Sr2SnBiP (space group P21/m) by r2SCAN+rVV10 -> ratio of bulk to shear moduli (K/G) 2.58, speed of longitudinal sound waves 3.16 km s⁻¹, shear sound velocity 1.60 km s⁻¹, average speed of sound 1.79 km s⁻¹, θ_Debye 165 K, lower limit of lattice thermal conductivity 0.34 W/m·K
Ga2Se3 (space group P6_122) by r2SCAN+rVV10 -> shear elastic modulus 22.8 GPa, tensile modulus 57.0 GPa, lateral contraction ratio ν 0.25, ρ_calc 5.04 g/cm3, bulk modulus under hydrostatic loading 36.8 GPa, universal elastic anisotropy (AU) 0.21 [lab value: Ga2Se3 (Cc): bulk modulus 51 GPa (powder, high-pressure X-ray diffraction); Ga2Se3 (F-43m): Young's modulus 60.5 GPa (Berkovich nanoindentation)]
MgFeRu4Ga2 (space group P4/mmm) by DFT-r2SCAN -> log-log slope of magnetic moment versus volume 0.98, bulk modulus under hydrostatic loading 202 GPa
CdPdF4 (space group I4/mcm) by DFT-HSE06 -> theoretical Eg^dir 3.37 eV, theoretical Eg (with SOC) 3.32 eV